crystal & space group & functional & remark & result & experiment \\
\hline
C15 Rh2Sm & - & vdW-DF-cx & 4f moments left out & magnetization M 0.00 μ_B/atom & saturation moment per atom 0.177 μB (cubic Laves) \\
C15 Fe2Y & No. 227 & r²SCAN+D3 & - & Y spin moment 0.55 μB; Fe spin moment 2.55 μB & ordered moment 1.77 μB (MgCu2 type, for Fe) \\
matlockite-type barium chlorofluoride & - & RPBE & - & C33 45.4 GPa; C44 14.9 GPa; C66 15.9 GPa & C33 65.6 GPa (sound velocities), C44 20.4 GPa (sound velocities), C66 23.8 GPa (sound velocities) \\
Nb2CAs MAX phase & - & revPBE+D3 & the same as without the splitting, since it is a metal in revPBE+D3 & NAC-corrected ω_max at Γ 644 cm⁻¹ & - \\